Computed values

formula & space group & system & experiment & theory & remark & result \\
\hline
Mg$_{2}$CdZnO$_{4}$ & P$\bar{4}$m2 & - & - & DFT-LDA & - & mean atomic volume 12.6 Å³/atom \\
AlBNP & Pmm2 & (010) biaxial strain, ε = -3% & - & DFT (PBEsol) & - & lowest zone-centre optic mode frequency (negative when imaginary) 266.4 cm-1 \\
B2 cesium iodide & - & pressurized to 2 GPa & CsI (CsCl structure, Pm-3m) at ambient pressure: refractive index = 1.7876 (at 589 nm, 298 K) & HSE06+BSE & - & lowest direct exciton binding energy 0.484 eV; energy of the lowest optically active exciton 4.583 eV; refractive index at 589 nm including excitonic effects 2.096 \\
CoNiGaHg & Pmmm & - & - & MACE-MPA-0 (machine-learned potential) & doubtful: it relaxed to a cell whose proportions differ from the given one's by over 8% & highest Gamma-point phonon wavenumber of the calculated cell 240.7 cm-1; E$_{mix}$ (ref. CoNiGa$_{2}$ and CoNiHg$_{2}$, both P4/mmm) 77.92 meV atom⁻¹ \\
chalcopyrite CuBSe$_{2}$ & I$\bar{4}$2d & (100) biaxial strain, ε = -4.5% & - & HSE06 hybrid DFT & - & calculated min. direct gap 2.049 eV; total energy per atom referenced to zero strain 34.04 meV atom⁻¹; half-trace of the in-plane stress tensor (compression negative) -7.366 GPa \\
Sb6O8S & R-3 & - & - & DFT (PBEsol) & - & bulk modulus B 33 GPa \\
Pb5SSe4 & C2/m & - & - & GAM & - & mean atomic volume 31.7 Å³/atom \\
Rh$_{2}$PtNiAl$_{4}$ & R$\bar{3}$m & - & - & r2SCAN meta-GGA & - & mean atomic volume 13.2 Å³/atom \\
SrHfIr2Al & I-4m2 & - & - & DFT (PBEsol) & - & ρ$_{0λ}$ within the basal plane 19.30 10⁻¹⁶ Ω m²; c-axis resistivity scaling figure of merit (ρ$_{0λ}$) 15.42 10⁻¹⁶ Ω m²; isotropic Poisson ratio (VRH) 0.349; longitudinal sound velocity v$_{l}$ (polycrystalline) 4.049 km s⁻¹; transverse wave speed c$_{T}$ in a polycrystalline solid 1.948 km s⁻¹; Debye temperature from elastic constants 238.8 K \\
Sc$_{3}$Li$_{2}$Zn & P4/mmm & - & - & DFT-LDA & - & ΔH$_{f}$ 0.01 eV per atom \\
titanium trisulfide (TiS$_{3}$) & P2$_{1}$/m & - & volume = 18.12 Å³/atom (293 K, diffraction) & HSE06+D3 & - & mean atomic volume 18.4 Å³/atom \\
CaLa$_{2}$Zn & P4/mmm & +1.6% biaxial strain parallel to (100), zero out-of-plane strain & - & r2SCAN+SOC & - & density of states N(E) averaged over approximately E$_{F}$ ± 0.2 eV 1.082 states/eV per atom; avg. Fermi velocity v$_{F}$ 2.565 10⁵ m/s; total energy per atom referenced to zero strain 2.989 meV atom⁻¹; half-trace of the in-plane stress tensor (compression negative) 0.847 GPa \\
AgLaCoAl$_{2}$ & P4/mmm & - & - & PBEsol+SOC & - & calculated band gap E$_{g}$ 0.00 eV \\
Ba$_{3}$Sr$_{5}$Sn$_{16}$ & Pm & - & - & PET-MAD-S 1.6 (machine-learned potential) & - & ΔH$_{f}$ -0.56 eV per atom \\
AlBAs$_{2}$ & R3m & -3% [1$\bar{1}$00] uniaxial strain & - & CAM-B3LYP & doubtful: the step to a band edge, which was taken from another method's bands, may not hold here & calculated band gap E$_{g}$ 3.76 eV \\
TaNbAs2O10 & Amm2 & - & - & r2SCAN meta-GGA & - & mean atomic volume 14.7 Å³/atom \\